Calculated properties

Calculations on the (110) surface of Mg-Hf-Pt compound MgHf3Pt2 in Pmc21, no. 26 (7.8 Å thick film) with MACE-MPA-0 (machine-learned potential) yield a surface formation energy of 1.69 J/m2.
With DFT-PBEsol, we obtain for the Zr-Ta-Ag compound ZrTaAg in P4/nmm, no. 129 a lowest ω_opt(Γ) (< 0 if imaginary) of 78.28 1/cm.
With HISS, we obtain for the Ba-Ir-Al-In compound BaIrAl2In2 in Pmc21, no. 26 a volume per atom of 23.2 A^3/atom.
With hybrid DFT (HSE06), we obtain for the (11-20) surface of lead tin oxide PbSnO3 in R-3, no. 148 (10.9 Å thick film) a calculated minimum direct band gap of 4.235 eV. In the lab, bulk PbSnO3 (Fd-3m) shows a band gap of 2.8 eV (powder, UV-vis diffuse reflectance).